DFT results

Q: What does GGA-PBEsol give for trigonal Cs2La2TeSe3 (P3m1, No. 156)?
A: The volume is 36 Å³ per atom.

Task: estimate the MACE-MPA-0 (machine-learned potential) result for TaNi6Ga (P4/mmm).
Answer: volume 12 Å³ per atom

Task: estimate the MACE-MPA-0 (machine-learned potential) result for rhombohedral Ru3CuCo3 (R3m, No. 160).
Answer: volume 13 Å³ per atom

Q: What does PBEsol+D3 give for tetragonal K2GeCl6 (I4/m, No. 87) (remark: doubtful)?
A: The volume is 25 Å³ per atom.

Task: estimate the PET-OMat-S (machine-learned potential) result for orthorhombic Pt2Al (Pnma, No. 62).
Answer: volume 15 Å³ per atom

Task: estimate the PET-OMAD-S (machine-learned potential) result for monoclinic TiZrW2C4 (P2/m, No. 10).
Answer: volume 11 Å³ per atom

Task: estimate the HSE06+D3 result for monoclinic C22H18B2 (P21/c, No. 14) (at 8 GPa).
Answer: volume 7 Å³ per atom
In experiments on C22H18B2 (P21/c) at ambient pressure, the volume is 9.31 Å³/atom (108 K, diffraction).

Q: What does rVV10 give for tetragonal LaTa2Si2C (P4/mmm, No. 123)?
A: The volume is 18 Å³ per atom.

Q: What does HSE give for rhombohedral SbGaCl6 (R-3, No. 148)?
A: The volume is 25 Å³ per atom.
As measured, SbGaCl6 (P21/c) has a volume of 29.48 Å³/atom (diffraction).

Task: estimate the r²SCAN result for tetragonal Cd8Al (I4/mmm, No. 139).
Answer: volume 21 Å³ per atom

Q: What does r2SCAN+D3(BJ) give for monoclinic CuInBr4 (C2/m, No. 12) (+2.4% biaxial strain in the (100) plane)?
A: The volume is 28 Å³ per atom.

Task: estimate the MACE-MPA-0 (machine-learned potential) result for trigonal Ca2TeF2 (P-3m1, No. 164) (-0.5% biaxial strain in the (11-20) plane).
Answer: volume 21 Å³ per atom

Q: What does SCAN give for rhombohedral CsCrTe2 (R3m, No. 160)?
A: The volume is 32 Å³ per atom.

Task: estimate the rSCAN result for scheelite-type KTcO4 (I41/a) (-1.6% biaxial strain in the (001) plane).
Answer: volume 16 Å³ per atom
Experimentally, unstrained KTcO4 (I41/a) has a volume of 16.99 Å³/atom (diffraction).

Q: What does GGA-PBEsol give for Heusler FeCo2Ge (Fm-3m)?
A: The volume is 11 Å³ per atom.

Q: What does GGA-PBEsol give for orthorhombic Ti2RhNiAg2Al2 (F222, No. 22)?
A: The volume is 15 Å³ per atom.

Task: estimate the SevenNet-l3i5 (machine-learned potential) result for orthorhombic LaPtGe2 (Cmcm, No. 63) (+3.6% uniaxial strain along [010]).
Answer: volume 22 Å³ per atom

Task: estimate the LDA result for cubic CrRh3 (Pm-3m, No. 221) (+1% biaxial strain in the (001) plane).
Answer: volume 13 Å³ per atom

Q: What does r2SCAN+rVV10 give for Sc2Fe4SiGeC2 (Amm2)?
A: The volume is 12 Å³ per atom.

Q: What does r2SCAN+rVV10 give for rhombohedral TaSiC2 (R3m, No. 160)?
A: The volume is 13 Å³ per atom.

Task: estimate the vdW-DF2 result for triclinic C8H7BrO2Ru (P-1, No. 2) (at 6 GPa).
Answer: volume 10 Å³ per atom
When C8H7BrO2Ru (P-1) at ambient pressure is measured, the volume is 12.71 Å³/atom (298 K, diffraction).

Q: What does GGA-PBEsol give for monoclinic MgZnSSe (Pm, No. 6) (-0.8% biaxial strain in the (001) plane)?
A: The volume is 22 Å³ per atom.

Q: What does LDA give for tetragonal C4H8I4Sn (P-421c, No. 114)?
A: The volume is 17 Å³ per atom.
When it is measured, the volume is 19.25 Å³/atom (298 K, diffraction).

Task: estimate the r²SCAN result for monoclinic In3Ga3Al4P6As4 (Cm, No. 8).
Answer: volume 23 Å³ per atom

Q: What does GGA-PBEsol give for tetragonal La3Pd2O7 (I4/mmm, No. 139)?
A: The volume is 13 Å³ per atom.

Task: estimate the HSE result for CsCl-type magnesium oxide (at 16 GPa).
Answer: volume 8 Å³ per atom
Experimentally, MgO (Fm-3m) at ambient pressure has a volume of 9.31 Å³/atom (296 K, diffraction).

Q: What does r²SCAN give for W2Pt2AgAu (Imma)?
A: The volume is 16 Å³ per atom.

Task: estimate the GGA-PBEsol result for tetragonal PtPd3Ni4 (I4/mmm, No. 139).
Answer: volume 13 Å³ per atom

Task: estimate the GGA-PBEsol result for triclinic Cu3AgHf2S4Se2 (P1, No. 1).
Answer: volume 21 Å³ per atom

Q: What does r²SCAN give for monoclinic In2GaP2As (Cm, No. 8)?
A: The volume is 25 Å³ per atom.

Q: What does r²SCAN give for pyrite-type platinum diantimonide (Pa-3, No. 205)?
A: The volume is 23 Å³ per atom.
Measurements on it find a volume of 22.28 Å³/atom (diffraction).

Task: estimate the GFN1-xTB (tight binding) result for tetragonal Nb8Fe (I4/mmm, No. 139).
Answer: volume 18 Å³ per atom